formula  symmetry  case  method  calculated widest gap near the Fermi level [eV]  calculated gap between filled and empty levels [eV]  experiment
trimagnesium dinitride (Mg$_3$N$_2$)  #194  -  RS-DDH  2.877  2.877  Mg3N2 (anti-bixbyite, Ia-3): band gap = 2.8 eV
WSSe  #51  -  r2SCAN0+SOC  2.025  2.025  WSSe (P3m1): optical gap = 1.9 eV (film, 1 layer, 0 K, photoluminescence)
scheelite-type CaMoO4  I41/a  Cr substituting for Ca, 1 in 4  evGW0@r2SCAN  2.979  2.979  undoped CaMoO4 (tetragonal scheelite, I41/a): band gap = 3.79 eV (powder, UV-vis diffuse reflectance)
MnCr2TiSe6  R3  -  SCAN+rVV10  0.417  0.417  -
ordered In$_{0.25}$Al$_{0.75}$P$_{0.75}$As$_{0.25}$  #38  C-on-P substitution (next to 3 Al and 1 In), 1 in 12  HSE06  1.023  0.000  -
InGa$_5$Sb$_6$  #1  Pb-on-In substitution, 1 in 4  HSE06  0.354  0.000  -
ordered Ga$_{0.4}$Al$_{0.6}$As$_{0.2}$Sb$_{0.8}$  #1  Si-on-Sb substitution (site 2 of 4), 1 in 12  r2SCAN+SOC  0.727  0.000  -
InSbF$_6$  #12  -  LDA  2.784  2.784  -
magnesium hafnate (MgHfO$_3$)  #148  -  optB88-vdW  5.040  5.040  -
MgPb3S4  C2/m  P substituting for S (site 4 of 5), 1 in 24  HSE06  0.375  0.000  -
tetragonal strontium titanium trioxide  -  -  DD-PBE0  3.453  3.453  band gap = 3.25 eV (perovskite, single crystal, 8 K, time-gated photoluminescence)
B$_3$As$_2$Sb  #119  Se-on-As substitution, 1 in 10  HSE06  1.246  0.000  -